Simulation summary

Calculations on As on the S site (AsS) in hexagonal gallium(II) sulfide (1-in-16 replacement) with r2SCAN+D3(BJ) yield a calculated largest gap near E_F of 1.348 eV and a calculated ε(lowest unoccupied) − ε(highest occupied) of 0.000 eV. In experiments on undoped GaS (P63/mmc), the band gap is 2.5 eV.
With PBEsol, we obtain for a neutral S vacancy (VS) (next to 3 W) in ordered W0.5Mo0.5S2 [P-6m2, #187] (supercell size: 24 atoms) a calculated largest gap near E_F of 0.397 eV and a calculated ε(lowest unoccupied) − ε(highest occupied) of 0.397 eV. In the lab, undoped W0.5Mo0.5S2 (alloy, P63/mmc) shows a band gap of 1.4 eV (photoluminescence at ambient conditions).
With PET-OMat-S (machine-learned potential), we obtain for ordered Al0.75In0.25N [P-43m, #215] a polycrystalline longitudinal elastic wave velocity v_l of 8.346 km s⁻¹, a polycrystalline transverse sound velocity of 4.791 km s⁻¹ and a θ_D from elastic constants of 695.0 K.
Calculations on the (110) surface plane of zinc(II) selenide (ZnSe) (film thickness 6.0 Å) with PET-OMat-S+D3(BJ) (machine-learned potential) yield a specific surface energy of 0.57 J/m². Experiment gives it a surface energy of 0.6 J/m² ((110) face, fracture energy, fracture experiments).
With PBE+D3(BJ), we obtain for a two-dimensional structure of Pt2PBr [R3m, #160] (3L) (remark: doubtful) an E_vac − E_CBM of 5.44 eV.
With PBEsol, we obtain for RuIr(11-20) [P-6m2, #187] (film thickness 8.1 Å) a near-Fermi-level density of states (DOS, window half-width ≈ 0.2 eV) of 1.506 states/eV per atom.
Calculations on Mg3Cd2Be3S8 [Cmm2, #35] with PBEsol yield a hole effective mass m_h* harmonically averaged over directions of 0.599 m_0.
With PBE, we obtain for BiSbTe(11-20) [P3m1, #156] (film thickness 6.6 Å) an E_vac − E_CBM of 3.88 eV.